D024 TiPd3 (P63/mmc)
functional: optB86b-vdW
formation energy: -0.67 eV per atom
observed: formation enthalpy -260 kJ/mol, or -0.6737 eV/atom (powder, direct synthesis calorimetry)